Simulation summary

* γ-GaSe [R3m], sheet, 4 layers: PBE+D3(BJ) (remark: doubtful) ionization energy 5.24 eV [measured: GaSe (P-6m2): ionisation energy = 5.4 eV (ultraviolet photoemission in ultrahigh vacuum)]
* As2S3, sheet: PBE ionization energy 5.76 eV
* W2NbReS8, 2D slab: LDA ionization energy 6.06 eV
* boron nitride (BN) [P-6m2, No. 187], 2D slab, 4 monolayers: LDA (remark: doubtful) ionization energy 6.13 eV
* In2GaSb3 (11-20) surface [P3m1, No. 156], 9.0 Å thin film: AM05 ionization energy 4.44 eV
* ZnSiAsSb (11-20) surface [R3m, No. 160], 4.1 Å thin film: PBE ionization energy 5.03 eV
* silicon phosphide (SiP), arsenic on the phosphorus site (site 3 of 3) in a sheet, 1 out of 18: AM05 ionization energy 5.64 eV
* geversite (platinum diantimonide), (0 0 1) surface, 6.5 Å thin film: PBE ionization energy 4.60 eV
* zinc telluride (ZnTe), (1 1 0) surface, 6.6 Å thin film: HSE06@PBE ionization energy 5.77 eV [measured: ionisation energy = 5.75 eV ((110) face)]
* orthorhombic tin monoselenide [Pnma, No. 62], 2D slab, 2 monolayers: rVV10 ionization energy 4.56 eV [measured: SnSe (orthorhombic (GeS-type, Pnma)): ionisation energy = 4.92 eV ((100) face, XPS secondary cut-off)]
* lead(II) fluoride (PbF2) [Fm-3m, No. 225], (1 1 1) surface, 13.8 Å thin film: rSCAN ionization energy 7.03 eV
* lanthanum oxyiodide (LaOI) [P4/nmm, No. 129], 2D slab, layer number N = 1: vdW-DF-cx ionization energy 6.63 eV